Computed values

With evGW0@r2SCAN, we obtain for monoclinic Hf<sub>2</sub>S<sub>3</sub>Se in Cm, monoclinic a computed band gap of 2.58 eV.

With r²SCAN, we obtain for triclinic Cu<sub>3</sub>AgPb<sub>2</sub>Te<sub>6</sub> in P1, triclinic (ε_[001] = +1.5%, uniaxial) a longest distance from Te to its first shell of neighbours of 2.993 Å and a mean transverse strain of -0.521 %.

With r²SCAN, we obtain for tetragonal Hf<sub>2</sub>CrNi in P4/mmm, tetragonal (fixed Hf<sub>2</sub>CrPt cell) a mean distance to the nearest neighbour of 2.812 Å and a mean distance from the Ni site to its 14 nearest neighbours of 2.998 Å.

Calculations on As in Pm-3m with r2SCAN+D3(BJ) yield a volume of 19.3 Å³/atom. When As (R-3m) is measured, the volume is 21.52 Å³/atom (299 K, diffraction).

With PBEsol, we obtain for tetragonal Hf<sub>2</sub>Co<sub>2</sub>Cu in P4/mbm, tetragonal (fixed Hf<sub>2</sub>Co<sub>2</sub>Au cell) a density of states within about 0.2 eV of the Fermi level of 0.963 states/eV per atom, a shear modulus (Hill average) of 44.51 GPa, a Young's modulus (Hill average) of 120.6 GPa, an elastic constant C11 of 174.3 GPa, an elastic constant C12 of 105.5 GPa and an elastic constant C13 of 126.5 GPa.

With DD-PBE0, we obtain for 2H-CuCrO<sub>2</sub> (AFM ↑↑↓↓) a net magnetic moment of 0.00 μB/atom.

With r2SCAN+rVV10, we obtain for trigonal In<sub>2</sub>B<sub>4</sub>PSb<sub>5</sub> in P3m1, trigonal (ε<sub>biax</sub> = -0.75% in the (0001) plane) a lattice constant a of 3.457 Å, a lattice constant c of 25.11 Å, a density of 5.833 g/cm³, a mean distance to the nearest neighbour of 2.301 Å, a shortest distance from B to its first shell of neighbours of 2.076 Å and a longest distance from B to its first shell of neighbours of 2.330 Å.

With GLLB-SC, we obtain for tetragonal CdZnTe<sub>2</sub> in P-4m2, tetragonal a mean electron effective mass of 0.09 m_e.